According to r2SCAN, MgTiPd2 in Fm-3m has a volume per atom of 15.6 Å³/atom.

According to r2SCAN, Ti6Sn3C4 in P-6m2 has a volume per atom of 14.2 Å³/atom.

At the PBEsol level, Pd2IrSbTe2 in Pnma shows a volume per atom of 20.5 Å³/atom.

According to r2SCAN, GdLuAl2O6 in Pmn21 has a volume per atom of 10.2 Å³/atom.

According to r2SCAN, Fe5As4 in I4/m has a volume per atom of 14.7 Å³/atom.

At the r2SCAN+rVV10 level, Sr2Bi2W3SiO16 in P-4 shows a volume per atom of 13.6 Å³/atom.

According to r2SCAN, NiIrP6 in Pn-3 has a volume per atom of 15.6 Å³/atom.

At the r2SCAN+rVV10 level, TlGaCl6 in P21212 shows a volume per atom of 29.1 Å³/atom.

At the r2SCAN level, CdSnTe2 in R-3m shows a volume per atom of 30.2 Å³/atom.

According to PBEsol, TiO2 in C2/m has a volume per atom of 11.8 Å³/atom. Measurements on TiO2 (P42/mnm) find a volume of 10.39 Å³/atom (300 K, diffraction).

At the r2SCAN+rVV10 level, TaGa2Al in I-4m2 shows a volume per atom of 15.4 Å³/atom.

At the HSE06 level, CuGa7Al7BiAs16 in C2 shows a volume per atom of 23.3 Å³/atom.

According to r2SCAN, Ca2MnZr3O9 in P-3 has a volume per atom of 13.2 Å³/atom.

According to HSE06+D3, YInO3 in R-3 has a volume per atom of 13.3 Å³/atom. When YInO3 (P63cm) is measured, the volume is 13.86 Å³/atom (diffraction).

According to r2SCAN+rVV10, CrSe2 in Fd-3m has a volume per atom of 20.7 Å³/atom.

According to r2SCAN, ZnBe3Se4 in I-42m has a volume per atom of 18.5 Å³/atom.